Ag₃Cd₂In [P2/c]; r2SCAN meta-GGA; density: 9.58 g/cm³; cohesive energy: 2.25 eV/atom; states at Fermi level: 0.27 per eV per atom
Ba₃La₂Ce₃O₁₂ [P-62m]; r2SCAN meta-GGA; theoretical least direct gap: 2.72 eV
In₅As₃S₃ [Pmm2]; r2SCAN+rVV10; theoretical band gap: 0.64 eV
As₂O₂S [P1]; HSE06 hybrid DFT; theoretical least direct gap: 3.38 eV
CaGeSBr [P-3m1]; r2SCAN+rVV10; bulk modulus: 28 GPa
Ca₃LaGe₄ [Pmm2]; r2SCAN meta-GGA; density: 4.52 g/cm³; energy above competing phases: 22 meV/atom; cohesive energy: 4.01 eV/atom; states at Fermi level: 0.40 per eV per atom
HgIn2Se2Br3 [P-1]; r2SCAN+rVV10; volume: 32.0 Å³/atom
LiIn₃AlP₃TeS (011) surface [Imm2]; r2SCAN+rVV10; surface energy: 0.72 J/m2
SbBrF₂ [P2₁/c]; r2SCAN+D4; density: 4.09 g/cm³; energy above competing phases: 49 meV/atom
CsIn₂SbAs [Pmmn]; DFT (PBEsol); phonon-limited resistivity at 300 K along the best direction: 15.86 μΩ cm; ratio of the highest to the lowest resistivity by direction: 42.50; phonon-limited resistivity at 77 K by Ziman's formula: 8.14 μΩ cm; rise of the phonon-limited resistivity with temperature at 300 K: 0.341 % per K; Drude lifetime of the electrons at 300 K: 10.5 fs; plasma energy in PBEsol: 3.57 eV
Nd2PdPtO5 [P42/m]; an optimally tuned hybrid (PBE-based) (remark: 4f levels left out); theoretical excess of the least direct gap over the band gap, by the optimally tuned hybrid: 0.00 eV; tuned share of exact exchange at short range: 23.9 %; spread of the Wannier function that it's tuned on: 1.70 Å²
K₂CdBr₂Cl₂ [Ama2]; HSE06 with spin-orbit coupling; overall share of the conduction edge's spins on one axis in HSE06: 57 %; excess of the least direct gap over the band gap with spin-orbit coupling in HSE06: 0.00 eV; valley splitting of the valence edge in HSE06: 0.000 meV
Be₄TeO₇ [F-43m]; r2SCAN meta-GGA; shear modulus: 122 GPa; Young's modulus: 305 GPa
GaSe (gallium(II) selenide) [P-6m2]; vdW-DF3-opt2; energy of formation: -0.56 eV/atom; vs expt.: formation enthalpy -159 kJ/mol (298 K)
monoclinic Sr₂CaWO₆ (111) surface; r2SCAN meta-GGA; surface energy: 1.17 J/m2
Hf6Al2O [Fm-3m]; r2SCAN meta-GGA; energy of formation: -0.80 eV/atom